MACE-MPA-0 (machine-learned potential) gives GeCO4 (No. 125) a volume of 8.2 Å³ per atom.
PBE+U predicts that CuCoCrO4 (No. 63) has a volume of 11.2 Å³ per atom.
GGA-PBEsol predicts that K2Hf2O5 (No. 52) ((001)-plane biaxial strain: -0.75%) has a volume of 14.7 Å³ per atom.
SevenNet-l3i5 (machine-learned potential) gives CoPt3Cu3 (No. 44) a volume of 13.5 Å³ per atom.
MACE-MPA-0 (machine-learned potential) gives Ge2Bi2SeSTe3 (No. 8) a volume of 30.9 Å³ per atom.
r²SCAN gives PbHfSi2O8 (No. 44) a volume of 10.5 Å³ per atom.
SevenNet-l3i5 (machine-learned potential) predicts that KNaBi2Hf4O12 (No. 25) ((100)-plane biaxial strain: -0.5%) has a volume of 14.2 Å³ per atom.
PET-MAD-S 1.6 (machine-learned potential) predicts that InGa3N2As2 (Pm) (+0.75% biaxial strain in the (001) plane) has a volume of 17.7 Å³ per atom.
MACE-MPA-0 (machine-learned potential) predicts that La2In (No. 194) ((0001)-plane biaxial strain: +3%) has a volume of 33.9 Å³ per atom.
PET-MAD-S 1.6 (machine-learned potential) predicts that YScN2 (No. 8) has a volume of 13.0 Å³ per atom.
MACE-MPA-0 (machine-learned potential) predicts that Ca2NbSnO6 (No. 87) has a volume of 13.0 Å³ per atom.
SevenNet-0 (machine-learned potential) gives SD-Li2PNO2 ((010)-plane biaxial strain: +3%) a volume of 10.3 Å³ per atom.
rev-vdW-DF2 gives Sn5ZnO6 (P4mm) a volume of 17.8 Å³ per atom.
SevenNet-l3i5+D3(BJ) (machine-learned potential) predicts that lithium nitride (No. 191) has a volume of 10.6 Å³ per atom. Experiment gives it a volume of 11.36 Å³/atom (diffraction).
PET-OMAD-S (machine-learned potential) predicts that GaB2N2As (No. 156) has a volume of 10.3 Å³ per atom.
PBE+D3(BJ) predicts that HfSnS4 (No. 10) has a volume of 22.2 Å³ per atom.
PET-OMat-S+D3(BJ) (machine-learned potential) gives ordered WS0.5Se1.5 (No. 156) (uniaxial strain ε = -0.5% along [1-100]) a volume of 19.3 Å³ per atom.
GGA-PBE gives Hf2SnO6 (No. 164) a volume of 11.1 Å³ per atom.
AM05 predicts that WAl2 (Fm-3m) has a volume of 18.5 Å³ per atom.
SevenNet-l3i5 (machine-learned potential) predicts that BiRuO3 (No. 161) (uniaxial strain ε = -0.75% along [0001]) has a volume of 12.8 Å³ per atom.
PET-OMat-S (machine-learned potential) gives silver a volume of 17.9 Å³ per atom. In experiments on it, the volume is 16.87 Å³/atom (diffraction).
GGA-PBE gives AuGa (No. 156) a volume of 18.5 Å³ per atom. As measured, AuGa (Pnma) has a volume of 17.14 Å³/atom (diffraction).
PET-OMat-S (machine-learned potential) gives Ru5Ni3 (No. 25) a volume of 12.8 Å³ per atom.
PET-OMat-S (machine-learned potential) predicts that MoWO6 (P4mm) (-3.6% uniaxial strain along [110]) has a volume of 14.1 Å³ per atom.
GGA-PBE predicts that rock salt niobium nitride (pressurized to 9 GPa) has a volume of 10.5 Å³ per atom. When NbN (Fm-3m) at ambient pressure is measured, the volume is 10.50 Å³/atom (diffraction).
SCAN predicts that ordered CdSe0.5S0.5 (No. 115) ((001)-plane biaxial strain: +1.5%) has a volume of 27.0 Å³ per atom.
CHGNet 0.3.0 (machine-learned potential) predicts that ordered Si0.5Ge0.5 (No. 8) has a volume of 22.1 Å³ per atom.
PET-OMat-S (machine-learned potential) predicts that HfNbC2 (No. 47) has a volume of 11.9 Å³ per atom.
GGA-PBE predicts that NaLaVO4 (No. 107) has a volume of 12.6 Å³ per atom.
GGA-PBEsol predicts that CsRbPtCl6 (No. 216) (pressurized to 8 GPa) has a volume of 21.7 Å³ per atom.
GGA-PBEsol predicts that ordered W0.875Mo0.125 (No. 115) has a volume of 15.9 Å³ per atom.
PET-MAD-S 1.6 (machine-learned potential) gives ScGaN2 (C2/m) (+2% biaxial strain in the (001) plane) a volume of 10.7 Å³ per atom.